Computed values

* MgAlBO4 in Pnma: hybrid DFT (HSE06) enthalpy of formation -2.90 eV/atom
* Hf2Rh in I4/mcm, tetragonal: DFT (r2SCAN) enthalpy of formation -0.59 eV/atom [experiment: Hf2Rh (Fd-3m): formation enthalpy = -201 kJ/mol (give or take 0.016)]
* Sr2LaTaO6 in I4/m, tetragonal: DFT (r2SCAN) enthalpy of formation -3.33 eV/atom
* Cs2Cd2In in I4/mmm, tetragonal: DFT (r2SCAN) enthalpy of formation -0.14 eV/atom
* BaCa6Cu in Cmcm, orthorhombic: DFT (PBE) enthalpy of formation -0.01 eV/atom
* RbInBr2 in Pnma, orthorhombic: r2SCAN+rVV10 enthalpy of formation -1.34 eV/atom
* β-potassium carbonate in C2/c, monoclinic: r2SCAN0 enthalpy of formation -1.92 eV/atom [experiment: K2CO3 (P21/c): formation enthalpy = -1151 kJ/mol (298 K)]
* CaLuIr3Al in P-6m2, hexagonal: DFT (r2SCAN) enthalpy of formation -0.82 eV/atom
* BaTiF6 (barium hexafluorotitanate) in R-3m, rhombohedral: DFT (r2SCAN) enthalpy of formation -3.97 eV/atom
* Cs2Pb2S3 in C2, monoclinic: DFT (r2SCAN) enthalpy of formation -0.91 eV/atom
* BaSi2O2N2 in Pbcn, orthorhombic: r2SCAN+rVV10 enthalpy of formation -2.35 eV/atom
* YOCl in I4/mmm: optB86b-vdW enthalpy of formation -3.29 eV/atom [experiment: YOCl (P4/nmm): formation enthalpy = -1005 kJ/mol (powder, 298 K, solution calorimetry in 4 N HCl)]
* LiBeN in P63mc, hexagonal: r2SCAN+rVV10 enthalpy of formation -0.98 eV/atom
* Sr2SiSe4 in Pnma, orthorhombic: HSEsol enthalpy of formation -1.54 eV/atom
* CrBS3 in R-3c: DFT (r2SCAN) enthalpy of formation -0.66 eV/atom
* GdFeO3 in Pnma: DFT (PBE) enthalpy of formation -2.38 eV/atom [experiment: formation enthalpy = -1370 kJ/mol (compiled experimental thermochemistry)]
* LaBO3 (lanthanum borate) in Pnma, orthorhombic: hybrid DFT (HSE06) enthalpy of formation -3.22 eV/atom
* CaCu4Ge2 in I4/mcm, tetragonal: DFT (r2SCAN) enthalpy of formation -0.23 eV/atom
* ThTe (thorium monotelluride) in Pnma, orthorhombic: DFT (PBE) enthalpy of formation -1.02 eV/atom
* Na14Cd2O9 in P-3, trigonal: DFT (r2SCAN) enthalpy of formation -1.36 eV/atom
* Tl3Ni2MnCl9 in Cmmm, orthorhombic: r2SCAN+U+rVV10 enthalpy of formation -1.20 eV/atom
* LiDyS2 in R-3m, rhombohedral: vdW-DF3-opt2 enthalpy of formation -1.93 eV/atom
* Tl3W2Cl9 in R3m, rhombohedral: r2SCAN+U enthalpy of formation -1.14 eV/atom
* LaSb (lanthanum antimonide) in P63/mmc, hexagonal: DFT (PBE) enthalpy of formation -1.13 eV/atom [experiment: LaSb (NaCl type, Fm-3m): formation enthalpy = -70.8 kcal/mol]
* Tc5SiB2 in I4/mcm, tetragonal: DFT (r2SCAN) enthalpy of formation -0.34 eV/atom
* Co3Cu in P63/mmc, hexagonal: DFT (r2SCAN) enthalpy of formation 0.08 eV/atom
* KFeI4 in I41/a: r2SCAN+U enthalpy of formation -0.75 eV/atom
* CsPbSn in C2, monoclinic: DFT (r2SCAN) enthalpy of formation -0.27 eV/atom
* SbBrCl2F6 in P-1, triclinic: r2SCAN+D4 enthalpy of formation -1.67 eV/atom
* CaCdO2 in R-3m, rhombohedral: r2SCANh enthalpy of formation -2.25 eV/atom
* Cs3TaS4 in Cmc21, orthorhombic: r2SCAN+rVV10 enthalpy of formation -1.51 eV/atom
* TlGaTe2 (thallium gallium telluride) in I4/mcm, tetragonal: DFT (PBE) enthalpy of formation -0.37 eV/atom